We ran r2SCAN+D3(BJ) on NbPtS2Se2 (P2/m, monoclinic) and found that its density of states at the Fermi level is 0.675 states/eV per atom.
In the lab, SiC (4H, P63mc) at ambient pressure shows a band gap of 3.2 eV (300 K). We ran HSE06@PBE on silicon carbide (P3m1, trigonal) (at 4.5 GPa) and found that its calculated band gap is 2.66 eV.
When MnFeNi6 (P4/mmm, tetragonal) ((110) biaxial strain, ε = +1.2%) is calculated with PBEsol, the net moment is 1.24 μB per atom.
When aktashite (Cu6Hg3As4S12) (-1.5% [0001] uniaxial strain) is calculated with PBEsol (remark: without LO-TO splitting), the top optical phonon is 369 cm⁻¹.
We ran PBE on La2FeAlO6 (R-3, rhombohedral) ((0001) plane strained biaxially by +1.6%, remaining dimensions unchanged) and found that its largest spin moment on one atom is 3.994 μB.
When unstrained LiInTe2 (tetragonal, I-42d) is measured, the band gap is 1.5 eV (direct). When lithium indium telluride (I-42d, tetragonal) (constrained to the LiGaTe2 lattice) is calculated with PBE0@PBE, the calculated band gap is 3.01 eV.
We ran PBE+D3(BJ) on AlB5N6 (P-62m, hexagonal) (-1.5% [1-100] uniaxial strain) and found that its hole mass (harmonic mean over directions) is 1.006 m_e, its energy relative to the unstrained cell is 4.573 meV/atom and its uniaxial stress, positive in tension is -10.22 GPa.
When InAl2PAs2 (Imm2, orthorhombic) is calculated with PBE, the energy of formation is -0.43 eV per atom.
When RuCoNi2 (R-3m, rhombohedral) is calculated with PET-OMat-S (machine-learned potential), the lowest optical phonon at the zone centre (negative if imaginary) is 101.8 cm⁻¹.
We ran LDA on LiAg2Sn (P4_2/mmc, tetragonal) and found that its density of states within about 0.4 eV of the Fermi level is 0.255 states/eV per atom.
As measured, Si (Fd-3m) has a volume of 20.02 Å³/atom (298 K, diffraction). When silicon is calculated with PBEsol, the volume is 20.1 Å³ per atom.
We ran PBE on Ba2ZrPbO6 (P4/mmm, tetragonal) and found that its volume is 15.8 Å³ per atom.
We ran PW91+U on MgZnSn2O6 (R3, rhombohedral) and found that its mean electron mass is 0.24 electron masses.
When Mo2Re2ZnAl (Cm) (+3.6% biaxial strain in the (100) plane, other dimensions held) is calculated with PBEsol, the mean distance to the nearest neighbour is 2.677 Å, the shortest distance from Zn to its first shell of neighbours is 2.760 Å and the longest distance from Zn to its first shell of neighbours is 3.305 Å.
We ran SCAN on NbSnS4 (C2/m, monoclinic) (remark: doubtful: it includes the strain energy of another functional's geometry) and found that its energy of formation is -0.74 eV per atom.
When PbGeCS (P3m1, trigonal) ((0001) plane strained biaxially by -1.5%, remaining dimensions unchanged) is calculated with PBE+D3(BJ), the energy relative to the unstrained cell is 7.379 meV/atom and the mean in-plane stress, positive in tension is -3.876 GPa.
We ran PBEsol0 on Li2NaAs (Fm-3m, cubic) and found that its calculated band gap is 2.49 eV.
We ran HSE06@PBE on LiAgTaNbO6 (R3, rhombohedral) (constrained to the NaLiTaNbO6 lattice) and found that its calculated band gap is 4.08 eV.
We ran LDA on Au2PdSn (Fm-3m, cubic) (constrained to the Au2NiSn lattice) and found that its density of states within about 0.2 eV of the Fermi level is 0.371 states/eV per atom and its mean Fermi velocity is 9.326 10⁵ m/s.
Experimentally, Rb2Pt3S4 (Fmmm) has a volume of 25.59 Å³/atom (diffraction). We ran CHGNet 0.3.0 (machine-learned potential) on Rb2Pt3S4 (Fmmm, orthorhombic) and found that its volume is 26.7 Å³ per atom.
When Cu5CoSn2 (Pmm2, orthorhombic) (at 2.5 GPa) is calculated with BLYP, the density of states at the Fermi level is 0.547 states/eV per atom.
When MgCuSe2 (P3m1, trigonal) (+4.5% shear deformation between [11-20] and [0001]) is calculated with PBE, the mean distance to the nearest neighbour is 2.461 Å, the shortest distance from Se to its first shell of neighbours is 2.436 Å and the longest distance from Se to its first shell of neighbours is 2.625 Å.
We ran r2SCAN on InGa3AlP5 (R3m) and found that its lattice constant a is 3.919 Å, its lattice constant c is 48.19 Å, its density is 3.931 g/cm³, its mean distance to the nearest neighbour is 2.376 Å, its shortest distance from P to its first shell of neighbours is 2.353 Å and its longest distance from P to its first shell of neighbours is 2.546 Å.
Measurements on MgSe (NaCl type (B1), Fm-3m) find a formation enthalpy of -272 kJ/mol (298 K). We ran PBE on MgSe (P63mc) and found that its energy of formation is -1.26 eV per atom.